Simulation summary

We ran PBEsol on the (100) surface of CaRhGa3 [I4mm] (8.4 Å film) and found that its electronic density of states near the Fermi level (within about 0.2 eV) is 0.558 states/eV per atom.

We ran r2SCAN on the (110) face of intermetallic WMn2Ga [Fm-3m, #225] (4.1 Å thick layer) and found that its electronic density of states near the Fermi level (within about 0.2 eV) is 0.764 states/eV per atom, its electron spin polarization in an energy window around EF is -21.98 % and its largest local spin magnetic moment μ_spin is 3.537 μB.

When neutral S on the C site (next to 6 Zr) in ZrHfCS [P-3m1, #164] (32-atom supercell) is calculated with HISS, the electronic density of states near the Fermi level (within about 0.4 eV) is 0.217 states/eV per atom.

When Sr2GeS4 [Fddd] is calculated with PET-OMat-S (machine-learned potential), the Voigt–Reuss–Hill shear modulus is 21.06 GPa, the E_VRH is 52.97 GPa, the highest zone-center phonon frequency of the computed cell is 377.6 1/cm, the νH is 0.258, the longitudinal wave velocity of the polycrystalline aggregate is 4.536 km s⁻¹ and the transverse elastic wave velocity in the polycrystal is 2.592 km s⁻¹.

When EuCa3P2Br2 [Pm, #6] is calculated with MACE-MPA-0 (machine-learned potential), the B0 is 37 GPa.

When the (110) face of intermetallic V8Mo4Cr [C2/m, #12] (7.6 Å thick layer) is calculated with r2SCAN, the workfunction is 3.90 eV.

When the magnesium beryllium nickel oxide MgBe5NiO8 [Immm, #71] is calculated with MACE-MPA-0+D3(BJ) (machine-learned potential) (remark: doubtful: it relaxed to a cell whose proportions differ from the given one's by over 8%), the highest zone-center phonon frequency of the computed cell is 700.3 1/cm and the alloy formation enthalpy from the Fm-3m parent compounds Mg6NiO8 and Be6NiO8 is 50.65 meV/atom.

When a substitutional Bi impurity at the Sn site in intermetallic Sr4HgSn2 [R-3m, #166] (substitution level 1/8) is calculated with r2SCAN+rVV10 (remark: doubtful), the total spin moment ms of the cell is 1 μB.

When Ni2BiSbAs2 [P21] is calculated with MS-PBEl, the electronic density of states near the Fermi level (within about 0.4 eV) is 0.397 states/eV per atom.

When neutral vanadium on the W site in intermetallic V3W [P4/mmm, #123] (32-atom supercell) is calculated with optB88-vdW, the electronic density of states near the Fermi level (within about 0.4 eV) is 1.386 states/eV per atom.

We ran HSE06 on Li6TaNbO8 [Pm] and found that its cell volume per atom is 11.3 A^3/atom.

When the (11-20) face of ordered Ga0.8Al0.2P0.2Sb0.8 [R3m, #160] (8.5 Å thick layer) is calculated with r2SCAN, the calculated band-gap energy is 1.01 eV.

When neutral Zn on the Rh site in copper zinc rhodium oxide CuZnRhO4 [Imma, #74] (pure-element reservoirs, 28-atom supercell) is calculated with SCAN+rVV10 (remark: doubtful: it includes the strain energy of another functional's geometry), the defect formation energy is 0.08 eV.

When ordered K2CuAs0.5Sb0.5 [Amm2, #38] is calculated with PET-OMat-S (machine-learned potential), the cell volume per atom is 31.0 A^3/atom.

When a substitutional Cd impurity at the Sn site (site 1 of 2) in intermetallic Ni8AgCu4Sn3 [Pmmm, #47] (substitution level 1/6) is calculated with LDA, the electronic density of states near the Fermi level (within about 0.4 eV) is 0.524 states/eV per atom.

When a substitutional S impurity at the Se site (next to 5 Ag and 1 Te) in ordered Ag2Te0.5Se2.5 [I4/m, #87] (substitution level 1/15) is calculated with mBEEF, the electronic density of states near the Fermi level (within about 0.4 eV) is 0.467 states/eV per atom.

We ran r2SCAN on the (010) face of ordered Ge0.5Si0.5O2 [Pc, #7] (14.2 Å thick layer) and found that its γ_surf is 1.67 J m⁻².

When the neutral Zn vacancy in ordered Mg0.25Cd0.5Zn0.25Te [Pmm2, #25] (32-atom supercell) is calculated with r2SCAN, the average outward relaxation of the first-neighbor shell around the defect is -0.106 angstrom and the largest atomic shift in the host crystal is 0.167 angstrom.

We ran PET-OMat-S (machine-learned potential) on substitutional Sb in fcc palladium (substitution level 1/27) and found that its ΔE_sub is -1.97 eV.

We ran SevenNet-0 (machine-learned potential) on cubic BaTiO3 [Pm-3m] and found that its cell volume per atom is 13.1 A^3/atom. Experimentally, it has a volume of 12.86 Å³/atom (diffraction).

We ran r2SCAN on the (110) face of intermetallic MoMn2Ga [P4/mmm, #123] (8.4 Å thick layer) (remark: doubtful) and found that its mean NN distance is 2.629 angstrom, its slab thickness d between the centres of the outermost atoms is 7.181 angstrom and its shortest interatomic distance d_min is 2.580 angstrom.

We ran PBEsol on the neutral Ba vacancy (site 2 of 2) in Ba6NO3F2 [C2/m, #12] (pure-element reservoirs, 36-atom supercell) and found that its defect formation energy is 0.97 eV.

We ran HSE06 on Mn substituting for Fe in FePO4 [C2221] (1 in 4) (remark: not the ground state) and found that its unit-cell parameter a is 7.588 angstrom, its length of lattice vector b is 6.843 angstrom, its unit-cell parameter c is 7.460 angstrom, its average distance from the impurity site to the 4 nearest atoms is 1.854 angstrom and its per-atom volume change ΔV/V0 is -4.570 %.

When the (11-20) surface of MgTi3O6 [R-3] (5.2 Å film) is calculated with HSE06, the calculated lowest direct band-gap energy E_dir is 1.613 eV.